{"compound": "MnF2", "space_group": "I4/mcm, No. 140", "method": "PBE", "magnetic moment [μB/atom]": 0.00}
{"compound": "Ti2SiO5", "space_group": "I41/amd", "system": "gap: HSE06, wavelength: 589, thickness: 500", "method": "an independent-particle absorption spectrum (r2SCAN+U, shifted to HSE06's gap)", "calculated height of the onset of absorption above the band gap [eV]": 0.25, "spread of the onset of absorption between polarisations [eV]": 0.04, "absorption coefficient at 589 nm [per μm]": 0.00, "limiting solar efficiency of a film 500 nm thick [%]": 9.7, "refractive index at 589 nm": 2.05, "birefringence at 589 nm": 0.150}
{"compound": "Tl2TeBr6", "space_group": "Fm-3m", "measured": "Tl2TeBr6 (P4/mnc): optical gap = 2.06 eV (optical)", "method": "HSE06", "calculated least direct gap [eV]": 2.63}
{"compound": "RuMg2LaO6", "space_group": "P21, No. 4", "method": "r2SCAN", "formation energy [eV/atom]": -2.50}
{"compound": "MoSbTe2", "space_group": "P-3m1, No. 164", "system": "compare: mixture", "method": "BEEF-vdW against the same mixture", "energy in BEEF-vdW above the mixture of its competing phases [meV per atom]": 87}
{"compound": "ThBaN2", "space_group": "P63/mmc, No. 194", "method": "r2SCANh", "magnetic moment [μB/atom]": 0.00}
{"compound": "RbSb", "space_group": "Cmmm, No. 65", "system": "no spin", "measured": "RbSb (P212121): density = 4.08 g/cm³ (X-ray)", "method": "r2SCAN+rVV10", "density [g/cm³]": 4.33, "cohesive energy [eV/atom]": 2.24, "states at Fermi level [per eV per atom]": 0.594}
{"compound": "BaCuO2", "space_group": "Pnma", "method": "r2SCAN", "calculated band gap [eV]": 1.15}
{"compound": "CrCo5NaS7", "space_group": "P3m1, No. 156", "method": "r2SCAN", "volume [Å³/atom]": 17.9}
{"compound": "BiPdCa", "space_group": "Pnma, No. 62", "method": "r2SCAN", "formation energy [eV/atom]": -0.82}
{"compound": "HgCa6PoO2", "space_group": "Fm-3m, No. 225", "method": "r2SCAN", "volume [Å³/atom]": 22.7}
{"compound": "SrMoSiN4", "space_group": "I-4", "method": "PBE", "magnetic moment [μB/atom]": 0.00}
{"compound": "Ba2EuO3", "space_group": "R-3m", "method": "the free ion's multiplets", "free f ion's effective moment at 300 K [μB]": 7.9}
{"compound": "Cu2TlLiS2", "space_group": "P4/nmm, No. 129", "method": "r2SCAN", "formation energy [eV/atom]": -0.58}
{"compound": "IrMgCaSrO6", "space_group": "P1, No. 1", "method": "r2SCAN", "volume [Å³/atom]": 11.9}
{"compound": "Fe2O5P", "space_group": "C2/c, No. 15", "measured": "Fe2O5P (Pnma): ordered moment = 4.22 μB (for Fe, the larger of two iron sites, at 12.1 K)", "method": "PBE+U", "largest atomic moment [μB]": 3.86, "magnetisation [T]": 0.00, "lead of parallel spins over the best other order [meV per magnetic atom]": -77}